Calculated properties

crystal, space group, case, functional, result, experiment
α-tungsten monoboride, I4_1/amd, -, PET-OMat-S (machine-learned potential), mean atomic volume 10.5 Å³ per atom, volume = 10.27 Å³/atom (diffraction)
Fe2RuPb intermetallic, Fm-3m, "(110) surface, 6.5-Å-thick slab", PBEsol, theoretical VBM–CBM gap 0.00 eV, -
Ga3AlN3P, Cm, "(010) surface, 6.7 Å film", PBEsol, EA 3.79 eV, -
M'-YTaO4, P2/c, -, HSE06@PBE, theoretical VBM–CBM gap 5.95 eV, "optical gap = 5.1 eV (at an unstated temperature, from absorption and luminescence, on a powder)"